[GW (G0W0@r²SCAN)] WMo2S6 (Cm), sheet, 1 layer: calculated smallest direct gap = 2.593 eV
[HSE06 hybrid DFT] SrS3 (Aea2), (010) surface, 12.1 Å film: calculated smallest direct gap = 2.248 eV
[HSE06 hybrid DFT] SrSeO3 (P21/m): calculated smallest direct gap = 5.116 eV
[HSE06 hybrid DFT] copper indium telluride (Pmn21, no. 31), (100) face, 11.0 Å film: calculated smallest direct gap = 1.268 eV; vs experimental value: bulk CuInTe2 (I-42d): band gap 1.0 eV
[optB88-vdW] Cu2CrS4 (I-42m, no. 121), 2D form, 3 layers: calculated smallest direct gap = 0.759 eV
[HSE06 hybrid DFT] Ca3STe2 (P63/mmc, no. 194), (10-10) face, 3.7 Å film: calculated smallest direct gap = 1.416 eV
[HSEsol] CuGa2AsSe2 (Cmc21, no. 36), (010) face, 3.4 Å film: calculated smallest direct gap = 2.472 eV
[HSE06 hybrid DFT] Pt3SSe3Te2 (Cm, no. 8), (010) face, 3.9 Å film: calculated smallest direct gap = 1.712 eV
[HSE06 hybrid DFT] Li2TlCl3, (010) slab, about 8 Å thick (on the ordered crystal's own axes), with In for the outermost Tl: calculated smallest direct gap = 4.110 eV
[GAM] Zn5SSe3Te (R3m, no. 160), (11-20) face, 4.0 Å film: calculated smallest direct gap = 2.515 eV
[HSE06+D3] Hf2SnS4Se2 (Cm, no. 8), 2D form, 1 layer: calculated smallest direct gap = 2.171 eV
[r²SCAN+rVV10] disodium cyanamide (C2/m, no. 12), (010) face, 4.9 Å film: calculated smallest direct gap = 3.186 eV
[HISS] Ca2SnTe3 (P-3m1, no. 164), (11-20) face, 8.9 Å film: calculated smallest direct gap = 2.150 eV
[DFT (PBEsol)] GaAl3N2P2 (P3m1, no. 156), (11-20) face, 7.0 Å film: calculated smallest direct gap = 1.411 eV
[HSE06 hybrid DFT] silver gallium sulfide (Pmn21, no. 31), (010) face, 15.8 Å film: calculated smallest direct gap = 0.983 eV; vs experimental value: bulk AgGaS2 (chalcopyrite, I-42d): band gap 2.73 eV (300 K)
[HISS] gallium(III) selenide (C2/m, no. 12), 2D form, 1 layer: calculated smallest direct gap = 2.430 eV, hole mass (harmonic mean over directions) = 0.360 m_e; vs experimental value: bulk Ga2Se3 (α, sphalerite, F-43m): smallest direct gap 2.1 eV
[HSE03] RbNbAsO5Cl (P4/nmm, no. 129): calculated smallest direct gap = 4.711 eV
[PBEsol+D3] CdZnSSe (Pmn21, no. 31): calculated smallest direct gap = 1.240 eV; vs experimental value: Cd0.5Zn0.5S0.5Se0.5 (wurtzite, P63mc): band gap 2.45 eV (film, 300 K, optical transmission)
[HSEsol] Ca3HfZr2N6 (C2/m, no. 12), (100) face, 14.1 Å film: calculated smallest direct gap = 1.466 eV
[sX-LDA] Al2SbBi (I-42d, no. 122), (110) face, 17.7 Å film: calculated smallest direct gap = 1.110 eV
[HSE06 hybrid DFT] strontium zinc oxide (R-3m, no. 166), (11-20) face, 7.6 Å film: calculated smallest direct gap = 3.901 eV; vs experimental value: SrZnO2 (Pnma): band gap 3.95 eV (nanostructure, optical absorption edge)
[HSE06 hybrid DFT] CoSbS3 (C2/m, no. 12), 2D form, 1 layer (remark: doubtful: the gap is so narrow that the bands may be crossed or inverted): calculated smallest direct gap = 0.144 eV
[HSE06 hybrid DFT] alpha-RuP4 (P21/c), (010) surface, 11.6 Å film: calculated smallest direct gap = 1.089 eV; vs experimental value: bulk RuP4 (r, CdP4 type, P21/c): band gap 0.38 eV (powder, 300 to 500 K, thermal gap, twice the resistivity activation energy, resistivity vs temperature)
[HSE06 hybrid DFT] RbSrSb (P4/nmm, no. 129), (101) face, 9.3 Å film: calculated smallest direct gap = 1.542 eV
[DFT-LDA] Ga3Al2P2Sb3 (R3m, no. 160), (11-20) face, 4.1 Å film: calculated smallest direct gap = 1.656 eV
[HISS+SOC] LaBiO3 (P21/c, no. 14), (010) face, 6.3 Å film: calculated smallest direct gap = 4.010 eV
[HSEsol] hexagonal sodium phosphide (P63/mmc, no. 194), (10-10) face, 4.3 Å film: calculated smallest direct gap = 0.491 eV
[HSE06 hybrid DFT] Cd6Se5Te (P31m, no. 157): calculated smallest direct gap = 1.498 eV
[HISS] orthorhombic SiP2 (Pnma), sheet, 1 layer: calculated smallest direct gap = 2.584 eV, hole mass (harmonic mean over directions) = 1.214 m_e; vs experimental value: bulk SiP2 (orthorhombic layered, Pnma): smallest direct gap 2.26 eV (polarisation-resolved reflectance contrast)
[HSE06 hybrid DFT] SrCuInSe3 (P21/m, no. 11), (010) face, 8.1 Å film: calculated smallest direct gap = 2.259 eV
[HSE06 hybrid DFT] LiSrP (P63/mmc, no. 194), (11-20) face, 4.3 Å film: calculated smallest direct gap = 1.033 eV
[HSE06 hybrid DFT] NaLiSeO4 (I-4, no. 82), (100) face, 10.5 Å film: calculated smallest direct gap = 5.920 eV